First-principles data

| compound | space group | case | theory | cell volume per atom [Å^3/atom] | expt. |
|---|---|---|---|---|---|
| Ge2IrLaSn | I4mm | - | rev-vdW-DF2 | 23 | - |
| alpha-Ga2O3 | R-3c | +3% biaxial strain in the (10-10) plane | GFN1-xTB (tight binding) | 11 | unstrained Ga2O3 (C2/m): volume 10.44 Å³/atom (273 K, diffraction) |